Q: What does DFT-r2SCAN give for Y3Gd5O12 (C2) (remark: without LO-TO splitting)?
A: The highest zone-center phonon is 578 cm-1.

Q: What does r²SCANh give for orthorhombic Mo2ZrO8 (remark: without LO-TO splitting)?
A: The highest zone-center phonon is 1038 cm-1.

Q: What does DFT-r2SCAN give for Mg2K2Si2O7 (P-31m) (remark: without LO-TO splitting)?
A: The highest zone-center phonon is 932 cm-1.

Q: What does DFT-HSE06 give for Ga2Sr3O6 (R-3) (remark: without LO-TO splitting)?
A: The highest zone-center phonon is 805 cm-1.

Q: What does r²SCANh give for HoKO2 (R-3m) (remark: without LO-TO splitting)?
A: The highest zone-center phonon is 497 cm-1.

Q: What does r²SCAN+U give for columbite-type V2ZnO6 (remark: without LO-TO splitting)?
A: The highest zone-center phonon is 931 cm-1.
Measurements on V2ZnO6 (C2/m) find a highest zone-centre phonon of 914 cm⁻¹ (powder, Raman).

Q: What does DFT-r2SCAN give for SrBON (R-3c) (remark: without LO-TO splitting)?
A: The highest zone-center phonon is 1303 cm-1.

Q: What does DFT-r2SCAN give for defect chalcopyrite Al2ZnTe4 (remark: without LO-TO splitting)?
A: The highest zone-center phonon is 326 cm-1.

Task: estimate the r²SCAN+U result for CoBa2Si2O7 (P-421m) (remark: without LO-TO splitting).
Answer: highest zone-center phonon 986 cm-1

Task: estimate the r²SCANh result for Sn2Mg3O7 (Cmc21) (remark: without LO-TO splitting).
Answer: highest zone-center phonon 727 cm-1

Q: What does DFT-r2SCAN give for Cu2CdGeSe2S2 (Pmn21) (remark: without LO-TO splitting)?
A: The highest zone-center phonon is 358 cm-1.

Q: What does r²SCANh give for CsNaO2 (P63/mmc) (remark: without LO-TO splitting)?
A: The highest zone-center phonon is 848 cm-1.

Task: estimate the r²SCAN+U result for BaNi2(AsO4)2 (R-3) (remark: without LO-TO splitting).
Answer: highest zone-center phonon 904 cm-1

Q: What does DFT-HSE06 give for corundum-type Mg4Ta2O9 (P-3c1) (remark: without LO-TO splitting)?
A: The highest zone-center phonon is 830 cm-1.
In experiments on it, the highest zone-centre phonon is 823 cm⁻¹ (powder, 84 K, Raman scattering).

Task: estimate the r²SCANh result for SnTi3O8 (Cmmm) (remark: without LO-TO splitting).
Answer: highest zone-center phonon 815 cm-1

Task: estimate the r²SCANh result for α-V2Zn3O8 (remark: without LO-TO splitting).
Answer: highest zone-center phonon 922 cm-1

Q: What does DFT-r2SCAN give for AlGeO3 (P-31m) (remark: without LO-TO splitting)?
A: The highest zone-center phonon is 815 cm-1.

Q: What does DFT-r2SCAN give for wurtsalt ZrZnN2 (remark: without LO-TO splitting)?
A: The highest zone-center phonon is 687 cm-1.

Q: What does DFT-HSE06 give for scheelite SrWO4 (I41/a) (remark: without LO-TO splitting)?
A: The highest zone-center phonon is 955 cm-1.
Measurements on SrWO4 (I41/a) find a highest zone-centre phonon of 921 cm⁻¹ (room-temperature Raman scattering).

Q: What does HSEsol give for SnAl2MgAs4 (I-42m) (remark: without LO-TO splitting)?
A: The highest zone-center phonon is 361 cm-1.

Q: What does r²SCAN+rVV10 give for NaSbS2 (C2/m) (remark: without LO-TO splitting)?
A: The highest zone-center phonon is 312 cm-1.

Task: estimate the DFT-HSE06 result for double perovskite WNiBa2O6 (remark: without LO-TO splitting).
Answer: highest zone-center phonon 833 cm-1
Experiment gives it a highest zone-centre phonon of 816 cm⁻¹ (powder, Raman).

Task: estimate the DFT-r2SCAN result for Sn2BeMgP4 (I-4) (remark: without LO-TO splitting).
Answer: highest zone-center phonon 520 cm-1

Q: What does DFT-HSE06 give for Ca2Ge7O16 (P-4b2) (remark: without LO-TO splitting)?
A: The highest zone-center phonon is 891 cm-1.

Q: What does r²SCANh give for calcite-type ScBO3 (R-3c) (remark: without LO-TO splitting)?
A: The highest zone-center phonon is 1253 cm-1.

Q: What does r²SCAN+U give for Fe2GeO4 (Fd-3m) (remark: without LO-TO splitting)?
A: The highest zone-center phonon is 739 cm-1.
Measurements on it find a highest zone-centre phonon of 756 cm⁻¹ (Raman).

Task: estimate the DFT-r2SCAN result for Cd2Si2AsP3 (C2) (remark: without LO-TO splitting).
Answer: highest zone-center phonon 475 cm-1

Task: estimate the DFT-r2SCAN result for KO3 (I4/mcm) (remark: without LO-TO splitting).
Answer: highest zone-center phonon 1084 cm-1

Q: What does r²SCAN0 give for Al10ZnO16 (R3m) (remark: without LO-TO splitting)?
A: The highest zone-center phonon is 918 cm-1.

Q: What does HSEsol give for BaBi2Nb2O9 (Cmc21) (remark: without LO-TO splitting)?
A: The highest zone-center phonon is 915 cm-1.

Task: estimate the r²SCAN+U result for orthorhombic GaFeO3 (remark: without LO-TO splitting).
Answer: highest zone-center phonon 749 cm-1

Task: estimate the r²SCANh result for HfCaN2 (R-3m) (remark: without LO-TO splitting).
Answer: highest zone-center phonon 641 cm-1